DFT results

r2SCAN run on NaGeBiTe3 (space group P3m1), uniaxially strained by +2% along [0001] finished: hole effective mass (harmonic mean over directions) = 0.453 m_e, total energy per atom referenced to zero strain = 1.429 meV/atom, uniaxial normal stress (compression negative) = 0.772 GPa
HSE06 run on zinc-blende MgSe (space group F-43m), +3% biaxial strain in the (001) plane, other dimensions held finished: lowest photon energy hν with α ≥ 10 μm⁻¹ = 4.534 eV, reflectivity R(λ = 589 nm) = 13.15 %, refractive index at 589 nm = 2.138, absorption index k at 589 nm = 0.000, refractive index at 193 nm = 2.583, absorption index k at 193 nm = 1.931 [expt.: unstrained MgSe (phase not stated): refractive index = 2.44 (at 589 nm)]
PBEsol+D3 run on Hg4S2SeTe (space group P3m1) (remark: doubtful: it includes the strain energy of another functional's geometry) finished: formation energy from the elements = -0.15 eV per atom
HSE06 run on Ba2Au2Zn (space group C2/m), -0.8% equibiaxial strain in (001) finished: computed E_g = 0.00 eV
rev-vdW-DF2 run on Sn5Ge3O8 (space group P4mm), ordered P4mm structure with 17% unlike-atom pairs finished: formation energy from the elements = -1.35 eV per atom
PBEsol run on Zr4FeNiSb2 (space group Pm) finished: cell volume per atom = 19.3 Å3/atom
Hartree-Fock run on Al3GaP4S12Se4 (space group P1) finished: median ħω of optical transitions = 14.10 eV
PBEsol run on NdIrSb (space group I41md), at a pressure of 3 GPa finished: electronic density of states near the Fermi level (within about 0.2 eV) = 2.214 states/eV per atom, spin polarization near the Fermi level = 80.18 %, maximum atom-resolved spin moment = 2.984 Bohr magnetons
M06-SX run on Cd2Mg4Se3Te3 (space group P3m1) finished: computed E_g (direct) = 1.686 eV
MACE-MPA-0 (machine-learned potential) run on Ca2Nb2O7 (space group C2/m), +2% (001) biaxial strain, out-of-plane dimension fixed finished: total energy per atom referenced to zero strain = 6.546 meV/atom, average in-plane stress (tensile positive) = 2.986 GPa
MACE-MPA-0+D3(BJ) (machine-learned potential) run on C3H3BrO2 (space group Cmc21), at a pressure of 3 GPa finished: cell volume per atom = 11.6 Å3/atom [expt.: C3H3BrO2 (Cmc21) at ambient pressure: volume = 12.01 Å³/atom (100 K, diffraction)]
PBEsol run on delafossite CuAlO2 (space group R-3m) finished: computed E_g (direct) = 2.492 eV
MACE-MPA-0 (machine-learned potential) run on Zr5CdPb3 (space group P63/mcm), -0.5% equibiaxial strain in (0001) finished: cell volume per atom = 23.0 Å3/atom
DD-RSH-CAM run on KYIn2Cl6 (space group R3), shear strain of +3% between the [1-100] and [0001] directions finished: computed E_g (direct) = 5.921 eV
PBEsol run on Cr2SnC (space group R3m) finished: cell volume per atom = 12.5 Å3/atom
MS-PBEl run on IrNi12Ga3 (space group P4/mmm) (remark: doubtful: it includes the strain energy of another functional's geometry) finished: formation energy from the elements = -0.22 eV per atom
AM05 run on MgPb2ZnTe4 (space group Pmm2) finished: formation energy from the elements = -0.29 eV per atom
r2SCAN run on Nb5B6 (space group Cmmm), -0.8% equibiaxial strain in (100) finished: cell length a = 3.168 Å, b = 22.61 Å, c-axis lattice parameter = 3.277 Å, crystal density = 7.489 g cm⁻³, mean nearest-neighbour distance = 2.093 Å, shortest bond length from B to its first coordination sphere = 1.791 Å
WC run on NaCuSe (space group Cmme), -2% biaxial strain in the (001) plane finished: computed E_g = 1.67 eV
r2SCAN run on beta-Ge3N4, +3% equibiaxial strain in (11-20) finished: hole effective mass (harmonic mean over directions) = 1.446 m_e, total energy per atom referenced to zero strain = 23.46 meV/atom, average in-plane stress (tensile positive) = 10.05 GPa
LDA run on Hf3TiC2S2 (space group P-3m1), ordered P-3m1 structure with 5% unlike-atom pairs finished: electronic density of states near the Fermi level (within about 0.4 eV) = 0.228 states/eV per atom
PET-OMat-S (machine-learned potential) run on MgHf3N (space group Pm-3m) finished: formation energy from the elements = -0.69 eV per atom
PBEsol run on Ag2UF6 (space group P-62m) finished: lowest optical-branch frequency at the BZ center (negative for an imaginary mode) = 21.02 1/cm
PET-OMat-S (machine-learned potential) run on Nb3Hf3GeSi2 (space group P-62m) finished: cell volume per atom = 18.0 Å3/atom